Simulation summary

With ωB97X-D3(BJ), we obtain for the gas-phase oxidative addition Ru(chd)(CO)2 + CH4 → RuH(CH3)(chd)(CO)2 (chd: 1,3-cyclohexadiene) (remark: a species has a lower, rearranged form) a S(products) − S(reactants) at 298 K and 1 bar of -142.9 J/(mol K) and a zero-point energy difference (products minus reactants) of 2.9 kJ/mol.
Calculations on N occupying the oxygen site in a-InGaZnO4 cooled from the melt at 270 K/ps (O site coordinated by one Ga (1.83 Å), one Zn (2.02 Å) and two In (2.14, 2.21 Å) in the pristine host, Fermi level at CBM, relative to ½N2 and ½O2) with DD-PBE0 (remark: a learned potential made the glass; not checked against measurements, and a related check on crystals missed; a single hole may be bound too weakly; one site in one model) yield a formation energy in charge state 0 of 5.11 eV.
Calculations on an N atom (bonded to H, C and Si, and to Hf of the surface; one of 2 alike) of intact adsorbed SiH2(NHtBu)2 on hydroxylated (-111) face of monoclinic-phase HfO2 bearing 2.3 terminal and 2.3 bridging OH groups per square nanometer (surface coverage 0.76 nm⁻²) with r2SCAN+rVV10 yield a N–H bond length of 1.02 angstrom, a N–C bond length of 1.50 angstrom, a N–Si bond length of 1.98 angstrom, a N–Hf bond length to the surface of 2.27 angstrom and a height relative to the topmost heavy atom of the surface before adsorption of 0.7 angstrom.
Calculations on interfacial Re in the Mo(110)/Si3N4(0001) coincidence interface (beta polymorph of Si3N4) (solute on the most compressed Mo site, one per 1.05 nm², 15:2 cell match, 19.5° rotation, Si3N4 strain 3.6% and 1.5%) with r²SCAN (remark: not checked against measurements; an idealized interface, with no sites tried inside the Si3N4) yield a ΔE_seg (bulk Mo substitutional reference, negative = exothermic segregation) of 0.49 eV.
Calculations on N at the coincidence interface of Mo(110) with N-terminated TiN(111) (solute coverage 1 atom per 0.98 nm², 14:13 coincidence cell, 0.8° rotation, TiN strained 0.2% and -2.7%) with GGA-PBEsol (remark: the same calculation in r2SCAN missed its lab check; an idealized interface, with no sites tried inside the TiN; the fracture surfaces are metastable) yield a Rice-Wang embrittlement energy per solute atom, signed negative for embrittlers and positive for cohesion enhancers, solute ending up on the Mo fracture surface of -0.98 eV.
With PBE0-D3(BJ)//ωB97X-D3(BJ), we obtain for the gas-phase dissociative ionization e⁻ + Ir(C5Me5)(C2H4)2 → Ir(C2H4)2 + C5Me5⁺ + 2 e⁻ (remark: not checked against measurements) a thermochemical threshold Eth(0 K) of 10.53 eV.
Calculations on the aqueous cleavage of the Si-H bond of SiH-H on an edge of a ten-atom cage cut from silicon and capped with H, as on a (100) face (a cluster model of silicon) by HF2⁻ (1 M etchant, 3 more waters treated explicitly, associative channel) with B3LYP-D4/C-PCM (remark: this method missed its lab check; a structure keeps a stray imaginary mode; the vibrations don't confirm a saddle; B3LYP-D4 and ωB97M-V disagree, so the saddle may be misplaced) yield a Gibbs free energy at 25 °C of the upper point relative to the lower point (points taken from the ωB97M-V barrier) of 128.0 kJ/mol.
Calculations on a Ga atom (neighbours O at 1.82, 1.85, 1.85 and 1.86 Å; nearest metal Ga at 3.06 Å; 2.46 Å from the defect) at interstitial H (charge 0; as H on metal; nearest metals Zn at 1.7 Å, Ga at 2.0 Å, Zn at 2.3 Å, Ga at 2.5 Å and Ga at 3.4 Å) in a-In–Ga–Zn–O with cation ratio In:Ga:Zn = 1:1:2 with r²SCAN (remark: a learned potential made the glass; the structure isn't a minimum in HSE06; this form is never the stable one in HSE06) yield a s-orbital spin population in the atom's PAW sphere of -0.002 electrons, a np↑ − np↓ within the atomic PAW sphere of -0.003 electrons and a l = 2 spin population in the atom's PAW augmentation sphere of -0.001 electrons.
With HSE, we obtain for a titanium-for-zirconium substitution (TiZr) in ordered Hf0.5Zr0.5O2 (No. 65) (remark: this method missed its lab check on levels) a full width at half maximum of the emission band at room temperature for hole capture at charge -1 of 0.75 eV.
Calculations on bis(ethylcyclopentadienyl)ruthenium adsorbed on a full inhibitor layer of trimethoxy(propyl)silane (bound by Si(nPr)(OMe)3 + H* → SiC5H13O2* + CH4O; 2.3 per nm²), less one molecule per cell, on hydroxylated monoclinic ZrO2 (-111) surface with a bridging OH density of 4.5 nm⁻² (surface cell area 1.33 nm²) with transition-state theory on HSE06-D3(BJ)//r2SCAN+rVV10 (remark: not checked against measurements; with estimated vibrations) yield an Arrhenius activation energy of molecular desorption at 250 °C of 1.26 eV, a log10 of the rate coefficient for molecular desorption in s⁻¹ at 150 °C of 3.2, a log10 of the rate coefficient for molecular desorption in s⁻¹ at 250 °C of 6.1 and a log10 of the rate coefficient for molecular desorption in s⁻¹ at 350 °C of 8.0.
Calculations on As on O's site in β-Ga2O3 (C2/m) (charge 0, spin 1/2, on the O site with 3 Ga at a mean 1.91 Å, about Cs symmetry, nucleus: O with 3 Ga at 1.86 to 1.95 Å, 2.81 Å from the atom with the most spin, mean of 2 alike) with r2SCAN on HSE06 geometries (remark: this charge is never the stable one; in a test radical the isotropic part was over 25% off the all-electron value) yield a ¹⁷O isotropic hyperfine coupling constant of -44.8 MHz and an electron–nuclear dipolar coupling constant T for ¹⁷O (A∥ = A_iso + 2T) of -10.5 MHz.
With PBE0-D3(BJ), we obtain for gaseous SiF3(NMe2) a dipole moment of 2.89 D, a HOMO level of -7.30 eV, a calculated HOMO-LUMO energy gap of 6.99 eV, an E_ZPE of 243.2 kJ/mol, an entropy at 298 K and standard pressure of 379 J/(mol K) and a wavenumber of the strongest IR-active mode in the harmonic approximation of 953 cm^-1.
With RPBE//r2SCAN+rVV10, we obtain for the reaction As (adatom) + Si (top layer) → As (top layer) + Si (adatom) (an adatom's exchange into the top layer) on clean Si(001)-2x1 with its in-plane lattice constant changed by −3.0% (2.22 nm² supercell) (remark: not checked against measurements; a bare dimer is flat rather than buckled in some state) an Ea of 0.97 eV, an Ea,rev of 1.03 eV and a ΔE‡_overall, largest rise from any state to a subsequent one of 1.01 eV.
Calculations on an extra Co atom in hydrogenated amorphous silicon carbide (SiC:H) with 42% H (q = -1, ensemble mean over amorphous models, lowest-energy site in each) with r²SCAN (remark: the glass is a bond-switching model) yield a total spin moment M_tot of 0 μ_B.
With r²SCAN, we obtain for vanadium on the tungsten sublattice at the (110) stacking fault in WSi2 (No. 139) (1/4[1-11] translation across the fault plane) a Q_Bader(V), site nearest the fault plane of 0.85 e, a shortest interatomic distance from V at the site adjacent to the fault plane (closest site) of 2.538 angstrom, a Bader charge on V in the bulk-like region far from the fault of 0.84 e, a dNN(V) far from the fault of 2.562 angstrom and a relaxation volume Ω_rel in the bulk-like region distant from the fault of -2.4 Å3.
With harmonic transition-state theory on r2SCAN+rVV10//rev-vdW-DF2, we obtain for the reaction CHCC(O)CHC* → CCHCO* + CHC* on Ir(211) (remark: the same calculation in rev-vdW-DF2 missed its lab check on barriers) a log10 kf(200 °C) in s⁻¹ of 3.0, a log10 kf(300 °C) in s⁻¹ of 4.8, a log10 kf(400 °C) in s⁻¹ of 6.1 and a log10 of the backward rate constant in site⁻¹ s⁻¹ at 300 °C and unit coverages of -3.8.
With ωB97M-V/C-PCM//B3LYP-D4, we obtain for Si(OH)3–NHSi(CH3)3 + H3O⁺(aq) (Si–N acid hydrolysis, SiCN cluster model) (3 additional explicit H₂O, etchant at 1 mol L⁻¹, alternative pathway (associative) rather than the lowest found) (remark: this method missed its lab check; the vibrations don't confirm a saddle; ωB97M-V's Si-N barriers are far below those from measured etch rates) a maximum Gibbs energy rise from the reactants or any minimum to a later transition state at 25 °C of 43.2 kJ/mol.
Calculations on dissociative electron attachment to gas-phase GeF(OH)3 yielding Ge(OH)3⁻ + F with PBE0-D3(BJ)//ωB97X-D3(BJ) (remark: not checked against measurements) yield a thermochemical threshold Eth(0 K) of 2.92 eV.
Calculations on WSe2 (No. 194) (2H phase, stretched in the [0001] direction, transverse and shear stresses relaxed) with rev-vdW-DF2 (remark: the same calculation in r2SCAN+rVV10 missed its lab check) yield a theoretical tensile strength, taken at the first true-stress peak of 1.80 GPa.
Calculations on the prereactive complex in the gas-phase abstraction reaction of TaBr5 with SiH3 forming TaBr4 and SiH3Br (2S+1 = 2) with ωB97X-D3(BJ) yield a scissile Ta–Br bond distance of 2.48 angstrom, a Mayer bond index of the Ta-Br bond that the reaction cleaves of 1.08, a d(Si–Br) for the bond formed by the reaction of 3.33 angstrom and a bond order (Mayer) of the Si–Br bond formed on going from reactants to products of 0.07.
With r²SCAN, we obtain for an O atom (bonded to 1 In, 1 Ga and 1 Zn; 3.55 Å from the defect) at interstitial H (charge -1; as H on metal; nearest metals In at 1.7 Å, In at 2.4 Å, In at 3.1 Å, Zn at 3.3 Å and Zn at 3.6 Å) in amorphous In-Ga-Zn oxide (In:Ga:Zn = 4:2:3) (remark: such values missed their lab check; a learned potential made the glass; usually not the lowest form at this charge) a C_Q(¹⁷O) of 4.71 MHz and an electric-field-gradient (EFG) asymmetry η of 0.54.
With HSE, we obtain for interstitial F in amorphous In-Zn oxide (In:Zn = 1:5) (at a site where it rests at charge -1 as a fluoride ion, with F bonded to Zn at 1.98 Å, Zn at 1.98 Å, Fermi level at the conduction band minimum, against ½F2) (remark: a learned potential made the glass; not checked against measurements; one site in one model) a formation energy in charge state -1 of -3.12 eV.
With BEEF-vdW on rescaled rev-vdW-DF2 geometries, we obtain for near-surface F diffusion into the Si-terminated CoSi2(111) slab (from the most stable adsorbed state of F to its most stable absorbed state at depth ≤ 2.58 Å, at 2.0 atoms/nm²) (remark: not checked against measurements; the thin clean slab is slightly more stable with its upper planes slid; the saddle leads to a state with a displaced host atom) an Ea (overall, without ZPE) of 4.55 eV.
With ωB97M(2)//PBE0-D3(BJ), we obtain for the gas-phase reaction BH3(SMe2) → BH3 + Me2S (remark: this method missed its lab check) a reaction enthalpy for bond cleavage at 298 K of 108.0 kJ/mol.
Calculations on layered hexagonal (held flat) Al0.75Sc0.25N with Y on 8.33% of the cation sites (stress-free, one quasi-random Al32Sc12Y4N48 cell) with r2SCAN+rVV10 yield an effective coordination number of Al of 4.4, an average bond length of Al of 1.977 angstrom, an effective coordination number of Y of 4.9, an average bond length of Y of 2.219 angstrom, an effective coordination number of Sc of 4.8 and an average bond length of Sc of 2.115 angstrom.
Calculations on Sc2RuIn (No. 123) with GGA-PBEsol yield a unit cell dimension a of 3.259 angstrom and a length of lattice vector c of 7.087 angstrom. Measurements on Sc2RuIn (P4/mmm) find a = 3.303, c = 7.052 Å (293 K, diffraction).
With r²SCAN, we obtain for SrNi3Ge2 (No. 194) (remark: not checked against measurements) a Ge p contribution to the projected density of states at the Fermi level of 25 %.
With detailed balance with unit sticking on RPBE//rev-vdW-DF2, we obtain for adsorbed SiCl2 on Ru(0001) (remark: the same calculation in rev-vdW-DF2 missed its lab check on binding energies) a log10 k_des (s⁻¹) at 200 °C of -8.7, a log10 k_des (s⁻¹) at 300 °C of -4.3 and a log10 k_des (s⁻¹) at 400 °C of -1.3.
With r2SCAN+rVV10, we obtain for pseudomorphic Nb on Ir(111) (2 monolayers) a workfunction of 5.27 eV, a shortest distance between the first layer and substrate Ir atoms of 2.75 angstrom, a first-layer Bader charge per atom of 0.49 e, an abs(ms) per atom in the topmost layer, Hirshfeld partitioning of 0.00 μ_B and a surface-layer d-band centre with respect to the Fermi level of 0.87 eV.
With r2SCAN-D4//ωB97X-D3(BJ), we obtain for the gas-phase dissociative electron attachment e⁻ + ZrCpCl2 → ZrCpCl + Cl⁻ (remark: not checked against measurements) a thermochemical threshold Eth(0 K) of 1.54 eV.
With ωB97M-V/SMD//B3LYP-D4 with no outer waters, we obtain for aqueous [Co(SO4)(H2O)5]⁺ (octahedral, singlet, ligand bound by 1 sulfuryl O; ligand, in any protonation state: sulfate) an intrinsic atomic orbital partial charge on cobalt of 1.50 e, a q_IAO(SO4 ligand) of -1.44 e, a mean IAO charge of the aqua ligands of 0.19 e and a q_IAO(most positive H) of 0.455 e.
With r²SCAN, we obtain for C15 LaPt2 (r²SCAN geometry) a vF (Fermi-surface average) of 5.01 ×10⁵ m/s.